* InNbO4 in P2/c, +3% shear strain between [100] and [010]: r2SCAN meta-GGA minimum optical phonon frequency ω_min at the Γ point (imaginary modes negative) 117.2 cm-1
* TiZn2Ga in P4/mmm, on the lattice of VZn2Ga: DFT (PBEsol) computed bandgap energy 0.00 eV
* B7N6Sb in R3m: mBEEF V/N 7.6 Å³ per atom
* alpha-Li2O: DFT (PBEsol) V/N 8.0 Å³ per atom; vs observed: volume = 8.23 Å³/atom (diffraction)
* PtAu3 in Pmm2: HSE06 hybrid DFT V/N 16.9 Å³ per atom
* Ag3Tl2BiO6 in C2/m: AM05 computed bandgap energy 1.20 eV
* NaLiAgP in F-43m: r2SCAN meta-GGA V/N 16.2 Å³ per atom
* B1 InN, -0.5% uniaxial strain along [111]: r2SCAN+rVV10 strain energy 0.384 meV per atom, longitudinal stress in uniaxial tension (+) or compression (−) -1.603 GPa
* BaCu3O4 in Cmmm: r2SCAN meta-GGA distance from barium to the furthest atom in its first coordination sphere 2.809 Å
* ZnGaSbTe in R3m: HSE06 hybrid DFT computed bandgap energy 1.23 eV
* Ni3Si in Pm-3m, +2% uniaxial strain along [110]: HSE06 hybrid DFT minimum optical phonon frequency ω_min at the Γ point (imaginary modes negative) 186.0 cm-1
* TlHfS2Cl in P21/m, +1.5% uniaxial strain along [010]: r2SCAN meta-GGA distance from sulfur to the furthest atom in its first coordination sphere 2.613 Å, average Poisson strain -0.394 %
* PtPdNi4 in F-43m: mBEEF (remark: doubtful: the cell isn't fully relaxed) V/N 11.9 Å³ per atom
* MgPb2SnTe3S in Pm: DFT (PBEsol) G_VRH 20.27 GPa, E_VRH 51.68 GPa, max. Γ phonon freq. (computed cell) 237.6 cm-1, ν_H 0.275, v_L (polycrystal) 3.096 km s⁻¹, S-wave velocity of the polycrystalline material 1.726 km s⁻¹
* Ba2TlTaO6 in Fm-3m, on the lattice of Ra2TlTaO6: DD-r2SCANH computed min. direct gap 4.422 eV
* ordered AlP0.2Sb0.8 in R3m, at 1.5 GPa: r2SCAN meta-GGA (remark: without LO-TO splitting) top zone-centre optical mode 433 cm-1
* Zn7P in Fm-3m: DFT (PBEsol) ΔH_f 0.08 eV atom⁻¹
* Na3Ca3AsSb2 in P-62m: DFT (PBEsol) max. Γ phonon freq. (computed cell) 230.1 cm-1
* BaCaAs2 in P-6m2: rVV10 (remark: doubtful: it includes the strain energy of another functional's geometry) ΔH_f -1.09 eV atom⁻¹
* TaTi3Si2Ge2 in Pm: r2SCAN meta-GGA ΔH_f -0.59 eV atom⁻¹
* TiAuGa2 in P4/mmm: DFT (PBEsol) near-Fermi-level density of states (DOS, window half-width ≈ 0.2 eV) 0.467 states/eV per atom, ⟨v_F⟩ 5.009 10⁵ m/s, G_VRH 53.66 GPa, E_VRH 142.0 GPa, elastic constant C11 191.9 GPa, elastic constant C12 113.3 GPa
* Hf5BN4 in I4/m: PET-OMAD-S (machine-learned potential) compression modulus 238 GPa
* Ca4Au2AsP in P2/m: PET-MAD-S 1.6+D3(BJ) (machine-learned potential) compression modulus 39 GPa
* CrTe2 in P63/mmc: r2SCAN+rVV10 (remark: not the ground state; doubtful) minimum optical phonon frequency ω_min at the Γ point (imaginary modes negative) 14.16 cm-1
* ZrCr2 in Fd-3m, on the lattice of TaCr2: SCAN+rVV10 near-Fermi-level density of states (DOS, window half-width ≈ 0.2 eV) 0.621 states/eV per atom, maximum spin magnetic moment on a single atom 0.000 Bohr magnetons
* Ti5AlMo3Ni3 in Cmm2: DFT (PBEsol) (remark: doubtful: the cell and its end members may not have kept one structure) enthalpy of mixing ΔH_mix from the P4/mmm end members Ti2MoNi and Al2MoNi -0.040 meV per atom
* ordered Hf0.5Zr0.5Au in P4mm: MACE-MPA-0 (machine-learned potential) V/N 19.5 Å³ per atom
* MgTaCu2 in Fm-3m: PET-OMAD-S (machine-learned potential) (remark: without LO-TO splitting) top zone-centre optical mode 298 cm-1
* InGaS3 in Cmc21, +1.5% biaxial strain in the (010) plane, other dimensions held: r2SCAN+D3(BJ) minimum optical phonon frequency ω_min at the Γ point (imaginary modes negative) 42.38 cm-1
* Fe2Zn2OSe3 in C222, on the lattice of Fe2Zn2OTe3: HISS (remark: doubtful: it relaxed to a cell whose proportions differ from the given one's by over 8%) computed bandgap energy 2.30 eV
* AlAu2Cu9 in P-3m1: WC V/N 12.7 Å³ per atom
* Ti2Cr2C3 in C2/m: DFT (PBEsol) elastic Debye temperature θ_D 756.7 K